PBEsol gives wurtzite indium monoantimonide [P6₃mc] (+1.5% uniaxial strain along [1-100]) (remark: doubtful: differences from other cells or methods may come from unequal k-meshes, smearings or other settings) a lowest optical phonon frequency at Γ (imaginary shown as negative) of 27.64 cm^-1. PBE gives Fe₅ZnO₈ [F-43m] (+1.2% uniaxial strain along [110]) (remark: doubtful) a DOS near EF (about ±0.4 eV) of 0.508 states/eV per atom. PBE+D3(BJ) gives octalithium silicate [P6₃cm] (+3% shear strain between [11-20] and [1-100]) a computed band gap Eg of 4.64 eV. LDA gives MgMnTe₂ [P-4m2] a max. atomic spin moment ms of 4.492 μB. PBE predicts that KFe₂Sb₂ [I4/mmm] (on the lattice of KFe2As2) has a magnetic moment of 0.61 μB/atom. PBE gives Be₂YN₂Cl [P-6m2] (-0.8% biaxial strain in the (0001) plane) a computed band gap Eg of 0.96 eV. MEAM (force field) gives 3C-carborundum [F-43m] (-0.5% uniaxial strain along [001]) an atomic volume of 10.3 Å³/atom. Experimentally, unstrained SiC (F-43m) has a volume of 10.35 Å³/atom (diffraction). LAK gives PtGaAl [R-3m] a DOS near EF (about ±0.2 eV) of 0.359 states/eV per atom.